Simulation summary

MgSc<sub>2</sub>Ir intermetallic (No. 225) by optPBE-vdW => density of states N(E) averaged over approximately E<sub>F</sub> ± 0.2 eV 0.812 states/eV per atom, avg. Fermi velocity v<sub>F</sub> 2.996 10⁵ m/s, orientationally averaged unscreened plasma frequency 3.621 eV, ⟨ρλ⟩ (orientational average) 12.68 10⁻¹⁶ Ω m²
Hf<sub>2</sub>CuGa intermetallic (No. 38) by PET-OMat-S (machine-learned potential) => formation energy -0.31 eV per atom
Pb<sub>5</sub>S<sub>2</sub>Se<sub>3</sub> (No. 166) by DFT (PBEsol) (remark: without LO-TO splitting) => top zone-centre optical mode 223 cm^-1
Zn<sub>2</sub>PN<sub>3</sub> (No. 36), (010) plane strained biaxially by -1% by PBEsol+D3(BJ)+U => theoretical minimum direct energy gap 3.955 eV
SrPtP (strontium platinum phosphide) (No. 187) by HISS => theoretical VBM–CBM gap 0.00 eV
SrPdCuZn (R3m) by r2SCAN+D3(BJ)-ATM => density of states N(E) averaged over approximately E<sub>F</sub> ± 0.2 eV 0.397 states/eV per atom, avg. Fermi velocity v<sub>F</sub> 6.959 10⁵ m/s
Cu3WAs2 (P-4m2) by HSE06 hybrid DFT => theoretical VBM–CBM gap 0.00 eV
In<sub>2</sub>ZrN<sub>2</sub> (indium zirconium nitride) (No. 166) by optB88-vdW => electron effective mass 1.39 m0
Cu2SnS3 (Imm2) by r2SCAN meta-GGA (remark: without LO-TO splitting) => top zone-centre optical mode 350 cm^-1
Nb4W5 (P-3m1) by DFT (PBEsol) => volume per atom 16.4 Å^3/atom
YAlO<sub>3</sub> (yttrium aluminum oxide) (No. 155) by r2SCAN meta-GGA => volume per atom 11.4 Å^3/atom; vs measured: YAlO3 (P63/mmc): volume 12.34 Å³/atom (diffraction)
GaGeO<sub>3</sub> (No. 162) by SevenNet-0 (machine-learned potential) => lowest zone-centre optic mode frequency (negative when imaginary) 121.8 cm^-1
LaAg<sub>2</sub>Al<sub>2</sub> intermetallic (No. 139), (110) plane strained biaxially by +1.5% by r2SCAN meta-GGA => density of states N(E) averaged over approximately E<sub>F</sub> ± 0.2 eV 0.590 states/eV per atom, strain energy 3.467 meV/atom, mean in-plane normal stress in the tension-positive convention 1.671 GPa
TaWCu<sub>2</sub> intermetallic (No. 6) by HSE06 hybrid DFT => formation energy 0.27 eV per atom
Ni<sub>3</sub>Sn intermetallic (No. 139), (110) plane strained biaxially by -2% by r2SCAN meta-GGA (remark: without LO-TO splitting) => top zone-centre optical mode 270 cm^-1
HgCd3S2Se2 (Pmm2), on the lattice of HgMg3S2Se2 by PBE0 => theoretical minimum direct energy gap 2.007 eV